| formula | space group | case | functional | remark | result | observed |
|---|---|---|---|---|---|---|
| tetragonal Al2Ga2InAs5 | #119 | (001) biaxial strain, ε∥ = +3%, ε⊥ = 0 | revPBE | - | energy relative to the unstrained cell 17.53 meV/atom; mean in-plane stress, positive in tension 3.322 GPa | - |
| YAl3B2N6 | P3m1 | - | HSE06 hybrid DFT | - | computed smallest direct gap 3.586 eV | - |
| CoAg2Al | P3m1 | at 10 GPa | GGA-PBEsol | - | volume 13.6 Å³/atom | - |
| wurtzite SiGe | #186 | [0001] axis strained uniaxially by -2.4% | GGA-PBE | without LO-TO splitting | top optical phonon 412 cm-1 | Si0.5Ge0.5 (diamond-type random alloy, Fd-3m): highest zone-centre phonon = 490 cm⁻¹ (film, 300 K, Raman scattering) |
| monoclinic W2NbTaC4 | #10 | biaxially strained by -1% in the (100) plane | GGA-PBE | - | volume 10.7 Å³/atom | - |
| InGaPAs | Pm | - | GGA-PBEsol | - | volume 23.9 Å³/atom | - |
| double perovskite TiLa2MgO6 | - | at 12 GPa | GGA-PBEsol | - | mean electron mass 1.86 m_e | - |
| rutile HfO2 | P42/mnm | - | DFT-LDA | - | computed smallest direct gap 3.802 eV | HfO2 (monoclinic, P21/c): smallest direct gap = 5.61 eV (powder, 300 K, diffuse reflectance) |
| hexagonal indium monotelluride | #194 | - | DFT-LDA | without LO-TO splitting | top optical phonon 208 cm-1 | - |
| AuHgSn8 | C222 | -0.8% uniaxial strain along [100] | PET-MAD-S 1.6 (machine-learned potential) | - | volume 26.4 Å³/atom | - |
| cubic GaK2BO4 | #216 | at 2.5 GPa | HSE06@PBE | - | computed band gap 5.37 eV | - |
| KScZn2F8 | Cm | - | PET-MAD-S 1.6 (machine-learned potential) | without LO-TO splitting | top optical phonon 578 cm-1 | - |
| AuCu3-type In3Y | #221 | - | GGA-PBE | - | density of states within about 0.2 eV of the Fermi level 0.450 states/eV per atom; shear modulus (Hill average) 25.40 GPa; Young's modulus (Hill average) 65.90 GPa; elastic constant C11 85.43 GPa; elastic constant C12 38.55 GPa; elastic constant C44 26.80 GPa | - |
| trigonal Zn3Cd3Mg2O8 | #156 | [0001] axis strained uniaxially by -1.2% | GGA-PBEsol | - | computed band gap 0.29 eV | - |
| orthorhombic Ga4Li12SO11 | #38 | - | PBE+U | - | computed smallest direct gap 1.911 eV | - |
| Sb3InSe2Te4 | - | sheet, uniaxially strained in-plane by -0.75%, normal to a shortest lattice vector | HSE06@PBE | doubtful | ionization energy 5.15 eV | - |